DFT results

cubic rubidium hexabromostannate by DFT-LDA → formation energy -1.21 eV per atom
1T-palladium ditelluride by r2SCAN meta-GGA → volume 25.0 Å³ per atom [experiment: volume = 23.90 Å³/atom (113 K, diffraction)]
cesium-I by AM05 → net magnetic moment 0.00 μB per atom
orthorhombic cesium sulfate by B3LYP → lattice constant a 8.456 Å, lattice constant b 6.389 Å, lattice constant c 11.251 Å [experiment: a = 8.218, b = 6.244, c = 10.916 Å (diffraction, on the paper's own axes)]
LaCuOTe (P4/nmm) by HSE06, corrected for spin-orbit coupling → formation energy -2.07 eV per atom
trigonal barium nickel tantalate (P-3m1) by HSE06+D3 → spin moment of Ni 1.74 μB
cubic InTiPd2 (Fm-3m) by PBE0 → formation energy -0.71 eV per atom
orthorhombic ZnSm2BaO5 (Pnma) by r²SCAN+D4 → static dielectric constant 21.1 [experiment: static permittivity = 18.5 (ceramic, microwave frequency (GHz))]
zero-dimensional perovskite Cs4PbBr6 (R-3c) by HSEsol (remark: the highest polar mode's) → TO phonon at Γ 106 cm⁻¹
GdN (Fm-3m) by BLYP → spin moment of Gd 6.83 μB [experiment: GdN (Fm-3m): ordered moment = 7 μB (film, 79.4 nm, for Gd, SQUID saturation magnetisation)]
B2 RuZr (Pm-3m) by r2SCAN meta-GGA → volume 17.3 Å³ per atom [experiment: volume = 17.21 Å³/atom (diffraction)]
Sr2Co2O5 (Ima2) by r²SCAN+D4 → volume 13.2 Å³ per atom [experiment: volume = 13.36 Å³/atom (diffraction)]
marcasite-type chromium diantimonide by optB86b-vdW → volume 22.6 Å³ per atom [experiment: volume = 22.59 Å³/atom (diffraction)]
orthorhombic magnesium niobate (Pbcn) by DFT (PBEsol) → static dielectric constant 22.3 [experiment: static permittivity = 21.4 (ceramic, at microwave frequencies)]
monoclinic Li2MoO6Te (P21/c) by rVV10 → calculated least direct gap 2.97 eV
forsterite (Mg2SiO4) (Pnma) by PBE+D3 → formation energy -2.90 eV per atom [experiment: formation enthalpy = -2174 kJ/mol (298 K)]